In3GaSe3S [#6]
functional: PBE+D4
calculated E_g (direct): 0.442 eV

Mo2N [R-3m]
functional: DFT-PBE
heat of formation: -0.3 eV atom⁻¹
measured: Mo2N (I41/amd): formation enthalpy = -81.89 kJ/mol (powder, 298 K, combustion calorimetry)

Mo4W2CoIr [#6]
functional: PET-OMat-S (machine-learned potential)
cell volume per atom: 15 Å³/atom

orthorhombic lanthanum dititanate [#36]
functional: DFT-HSE06
calculated largest energy gap near the Fermi level: 4.402 eV
calculated gap between the highest occupied and lowest unoccupied levels: 4.402 eV
measured: La2Ti2O7 (monoclinic perovskite, P21): band gap = 3.8 eV